DFT results

| formula | space group | method | remark | theoretical band gap [eV] | lab value |
|---|---|---|---|---|---|
| LiPN2 | #122 | HSE06 | - | 5.1 | - |
| ZnNbTi2 | #225 | r2SCAN | - | 0.0 | - |
| ordered Sn0.2Ge0.8Te0.8S0.2 | #160 | HSE06 | - | 0.7 | - |
| Mg2Cs3Cl7 | #139 | HSE06 | - | 6.1 | - |
| ZrSiO4 | #141 | HSE06 | - | 6.5 | band gap = 7.1 eV (estimate from synchrotron-excited luminescence spectra) |
| Be15HgSe8S8 | #42 | r2SCANh | - | 3.4 | - |
| MnFe5Al4 | C2/m | r2SCAN | - | 0.0 | - |
| CuC3N7H4 | #2 | HSE06 | - | 2.5 | - |
| SbN9 | #2 | HSE06 | - | 3.3 | - |
| BeBa7Ge8O24 | #1 | HSE06 | - | 5.3 | - |
| Bi4As2Te3 | P-3m1 | HSE06+D3 | - | 0.2 | - |
| Sc2CBi | #194 | PBEsol | - | 0.0 | - |
| ordered Mg0.75Zn0.25Se | #215 | DD-RSH-CAM with spin-orbit coupling | - | 3.9 | - |
| ErCu4Ag | F-43m | r2SCAN | 4f levels left out | 0.0 | - |
| ScGa15Al16As32 | I-42m | r2SCANh | - | 2.0 | - |
| SbTeSe4 | #10 | r2SCAN+rVV10 | - | 0.0 | - |